Computed values

1. Sr$_{2}$CaHgHf$_{2}$ZrTiO$_{12}$ (space group P1): r2SCAN meta-GGA bulk elastic modulus 156 GPa
2. PbGe5O12 (space group P2): r2SCAN meta-GGA bulk elastic modulus 230 GPa
3. Zn2SnSiAs4 (space group I-4): r2SCAN meta-GGA bulk elastic modulus 69 GPa
4. B2 ScPt (space group Pm-3m): GGA-PBEsol bulk elastic modulus 152 GPa
5. TlSe-type InGaTe$_{2}$: r2SCAN+rVV10 bulk elastic modulus 25 GPa
6. GaBO3 (space group P21): r2SCAN meta-GGA bulk elastic modulus 89 GPa
7. ZnBeTe$_{2}$ (space group P$\bar{4}$m2): r2SCAN+rVV10 bulk elastic modulus 57 GPa
8. ZnBeSiO$_{4}$ (space group R3): r2SCAN meta-GGA bulk elastic modulus 165 GPa
9. GaAlSi6As2 (space group R3m): r2SCAN+rVV10 bulk elastic modulus 88 GPa
10. Nb$_{3}$VO$_{8}$ (space group P$\bar{4}$m2): r2SCAN meta-GGA bulk elastic modulus 141 GPa
11. WMo$_{3}$Re$_{4}$ (space group Pmm2): r2SCAN meta-GGA bulk elastic modulus 332 GPa
12. Ba$_{2}$BiHgO$_{6}$ (space group Fm$\bar{3}$m): r2SCAN+rVV10 bulk elastic modulus 119 GPa
13. ScGa$_{3}$S$_{6}$ (space group P$\bar{3}$1c): r2SCAN meta-GGA bulk elastic modulus 18 GPa
14. Pb4MgS5 (space group R-3m): r2SCAN+rVV10 bulk elastic modulus 64 GPa
15. CoNi$_{3}$H$_{8}$ (space group Pm$\bar{3}$m): GGA-PBEsol bulk elastic modulus 190 GPa
16. Ti9B2N8 (space group R-3m): r2SCAN meta-GGA bulk elastic modulus 290 GPa
17. Cs7Cu7O12(O2)2 (space group C2/m): r2SCAN+U bulk elastic modulus 17 GPa
18. ScHfCu$_{4}$ (space group P4/mmm): GGA-PBEsol bulk elastic modulus 132 GPa
19. MgVO$_{3}$ (space group R3c): r2SCAN meta-GGA bulk elastic modulus 177 GPa
20. TaC (space group P6$_{3}$/mmc): r2SCAN+rVV10 bulk elastic modulus 340 GPa [measured: TaC (Fm-3m): bulk modulus = 330 GPa]
21. corundum-type Mg$_{4}$Nb$_{2}$O$_{9}$: r2SCAN meta-GGA bulk elastic modulus 160 GPa
22. Zr$_{2}$Mo$_{2}$C$_{3}$ (space group C2/m): r2SCAN meta-GGA bulk elastic modulus 217 GPa
23. Pt$_{4}$Ge$_{3}$Sb$_{2}$Te$_{3}$ (space group P1): r2SCAN+rVV10 bulk elastic modulus 124 GPa
24. YbOs$_{3}$PtSb$_{12}$ (space group R$\bar{3}$): r2SCAN meta-GGA bulk elastic modulus 107 GPa
25. Mg3Te2Se (space group Imm2): r2SCAN+rVV10 bulk elastic modulus 42 GPa
26. CaPdO2 (space group C2/m): r2SCAN meta-GGA bulk elastic modulus 128 GPa
27. CaPt$_{2}$Be$_{2}$ (space group I4/mmm): DFT-LDA bulk elastic modulus 109 GPa
28. VO$_{2}$ (space group I4/m): r2SCAN+U bulk elastic modulus 148 GPa [measured: VO2 (monoclinic M1, P21/c): bulk modulus = 213 GPa (300 K, high-pressure powder XRD)]
29. K$_{2}$Ag$_{2}$Au (space group Immm): r2SCAN+rVV10 bulk elastic modulus 32 GPa
30. TlAgBi2SnSe2S3 (space group R3m): r2SCAN+rVV10 bulk elastic modulus 54 GPa
31. Li$_{3}$Pt$_{4}$Ge (space group Cmmm): r2SCAN meta-GGA bulk elastic modulus 151 GPa
32. LiCa$_{2}$NiN$_{2}$ (space group Pmmm): r2SCAN meta-GGA bulk elastic modulus 88 GPa